Calculated properties

GLLB-SC predicts that cubic antiperovskite Ca₃NSb has a harmonic average of the effective mass of holes over crystal directions of 0.252 m₀.
DFT (PBE) gives monoclinic CuCo₂InO₄ [C2/m] a heat of formation of -0.86 eV atom⁻¹.
DFT-LDA gives cubic CoF [Fm3̄m] (at 10 GPa) a cell parameter a of 4.275 Å, a theoretical density of 6.624 g/cm3, an average nearest-neighbor distance of 2.138 Å and an average Co-site bond length (6 nearest neighbors) of 2.138 Å.
HSEsol predicts that rock-salt MnTe (on the lattice of CrTe) has a highest spin moment of any atom of 4.525 Bohr magnetons. When unstrained MnTe (NiAs type, P63/mmc) is measured, the ordered moment is 5 μB (for Mn).
DFT (PBE) predicts that trigonal Cu₂AlGaO₄ [P3̄m1] (-1% biaxial strain in the (0001) plane) (remark: doubtful) has a harmonic average of the effective mass of holes over crystal directions of 4.051 m₀ and a mean in-plane stress σ_∥ (positive = tensile) of -2.855 GPa.
r2SCAN meta-GGA predicts that orthorhombic ordered Ge₀.₂₅Si₀.₇₅ [Imm2] has a calculated E_gap of 0.58 eV.
HSE06 hybrid DFT predicts that trigonal ordered Sc₀.₅Al₀.₅N [P3m1] has a calculated E_gap of 4.53 eV.
PET-OMat-S (machine-learned potential) gives rhombohedral Zr₂VWMn₄ [R3̄m] a Hill shear modulus of 65.59 GPa, a VRH Young's modulus of 174.7 GPa, a C11 of 255.7 GPa, a C12 of 118.0 GPa, a C13 of 143.5 GPa and a C33 of 234.4 GPa.
RPBE predicts that Ga3AlO6 [Cm] (+1% biaxial strain in the (100) plane) has an electron effective mass of 0.26 m₀.
r2SCAN meta-GGA predicts that rhombohedral Li₅F₃Cl₂ [R3̄m] (at 3 GPa) has a relative change in volume ΔV/V_0 of -4.819 %.
BLYP predicts that rhombohedral PbAl₂SnO₆ [R3] has a calculated minimum vertical band gap of 2.232 eV.
DFT (PBEsol) gives tetragonal Fe₂CoNi [P4mm] (-0.75% uniaxial strain along [100]) a mean density of states in a window of roughly ±0.4 eV centred on E_F of 1.099 states/eV per atom, a near-E_F spin polarization of -24.38 %, a highest spin moment of any atom of 2.550 Bohr magnetons and a longitudinal stress in uniaxial tension (+) or compression (−) of -1.381 GPa.
PBE+D3(BJ) gives monoclinic SnSiS₂Se₂ [P2/m] (on the lattice of SnGeS2Se2) (remark: without LO-TO splitting) a highest optical phonon frequency at Γ of 410 1/cm.
DFT (PBEsol) gives Mn2Fe3Pd7 [Fmmm] (remark: not the ground state) an atomic volume of 13.8 Å³ per atom.
DFT (PBEsol) predicts that rutile NiF2 [P42/mnm] (+1.2% biaxial strain in the (001) plane) has a net magnetic moment μ of 0.00 μ_B/atom.
HSE06@PBE gives rhombohedral Li₂BiNbO₆ [R3] a calculated minimum vertical band gap of 3.020 eV.
HSE06@PBE gives h-BN [P63/mmc] a calculated minimum vertical band gap of 4.842 eV. Experimentally, BN (hexagonal (layered), P63/mmc) has a smallest direct gap of 6.42 eV (film, 300 K, photocurrent excitation spectroscopy).
DFT (PBEsol) gives orthorhombic CaMgAsI [Pmm2] (+2% biaxial strain in the (001) plane) an atomic volume of 36.1 Å³ per atom.
DFT (PBEsol) predicts that body-centered cubic W (+1% biaxial strain in the (001) plane) has a theoretical density of 19.20 g/cm3, an average nearest-neighbor distance of 2.744 Å, a distance from tungsten to the closest atom in its first coordination shell of 2.744 Å, a first-shell W bond distance (max.) of 2.744 Å and a strain perpendicular to the (001) plane of -0.850 %. Experiment gives unstrained W (cubic, Im-3m) a density of 19.3 g/cm³.
PBE+U gives Ca4NiFe8O17 [P1] a highest spin moment of any atom of 4.280 Bohr magnetons.
DFT (PBE) predicts that Sn2GeSiTe8 [Pmmm] has a mean density of states in a window of roughly ±0.4 eV centred on E_F of 0.822 states/eV per atom.
SevenNet-0 (machine-learned potential) predicts that Ni2Si [I4/mmm] (on the lattice of Pt2Si) (remark: doubtful) has a lowest ω_opt(Γ) (< 0 if imaginary) of 115.3 1/cm.
DFT (PBEsol) gives beta-Si₃N₄ [P6₃/m] (remark: without LO-TO splitting) a highest optical phonon frequency at Γ of 1040 1/cm. In experiments on Si3N4 (P63/m), the highest zone-centre phonon is 1047 cm⁻¹ (Raman).
PET-MAD-S 1.6 (machine-learned potential) predicts that trigonal Ag₉InSnBi [P3m1] (+1% biaxial strain in the (0001) plane) has a strain energy of 1.030 meV per atom and a mean in-plane stress σ_∥ (positive = tensile) of 0.826 GPa.
DFT (PBEsol) predicts that a sheet of InGaS2 (on the lattice of InGaSe2) (remark: doubtful) has a CBM depth below vacuum of 5.01 eV.
GFN1-xTB (tight binding) gives SiGe [P63/mmc] a mean density of states in a window of roughly ±0.2 eV centred on E_F of 0.501 states/eV per atom, an average Fermi velocity of 6.367 10⁵ m/s and an E − E(P3m1) of 361.3 meV per atom.
MACE-MPA-0 (machine-learned potential) predicts that tetragonal Pt₂CuAl₆ [I4/mmm] (-0.75% biaxial strain in the (001) plane) has an atomic volume of 16.9 Å³ per atom.
DFT (PBEsol) gives tetragonal ordered InP₀.₁₂₅As₀.₈₇₅ [I4̄2m] (-0.75% biaxial strain in the (110) plane) a strain energy of 1.144 meV per atom and a mean in-plane stress σ_∥ (positive = tensile) of -0.805 GPa.
AM05 gives ferroelectric LiNbO₃ (remark: doubtful) an electron effective mass of 1.07 m₀.
DFT (PBEsol) gives trigonal CaAl₂Pb₂ [P3̄m1] (remark: doubtful) a free-carrier plasma energy in the c direction of 2.035 eV.
DFT-LDA predicts that trigonal CrTaS₂Se₂ [P3m1] (-1.5% biaxial strain in the (0001) plane) has a calculated E_gap of 0.00 eV.
PBE+D3(BJ) predicts that trigonal TiMoSSe₃ [P3m1] (on the lattice of WMoSSe3) has a mean density of states in a window of roughly ±0.2 eV centred on E_F of 0.249 states/eV per atom.